Sn4SeS3 (Pm), nanosheet, 1 layer by DFT-PBEsol => calculated smallest direct gap 1.054 eV; vs experiment: SnS0.75Se0.25 (alloy, orthorhombic, Pnma): smallest direct gap 1.2 eV (film, UV-Vis transmission)
Bi4S3Se3 (Pm) by rVV10 => calculated smallest direct gap 1.064 eV
Ga3PAs2 (P3m1) by r2SCAN+D3(BJ) => calculated smallest direct gap 1.375 eV
Al3As2Sb (I-4m2), (100) surface, 8.3 Å film by DFT-PBEsol => calculated smallest direct gap 1.182 eV
carborundum (P-6m2), nanosheet, 3 layers by DFT-HSE06 => calculated smallest direct gap 2.888 eV; vs experiment: bulk SiC (3C, F-43m): smallest direct gap 6.0 eV (298 K)
Pd2TeSe3 (P21), nanosheet, 2 layers by DFT-r2SCAN => calculated smallest direct gap 0.966 eV
monoclinic KO3Cl (P21/m), (010) surface, 14.0 Å film by DFT-PBEsol => calculated smallest direct gap 5.095 eV; vs experiment: bulk KO3Cl (P21/m): band gap 8.0 eV (reflection and photoemission yield spectra)
carobbiite (potassium fluoride) by DFT-HSE06 => calculated smallest direct gap 8.313 eV; vs experiment: band gap 10.9 eV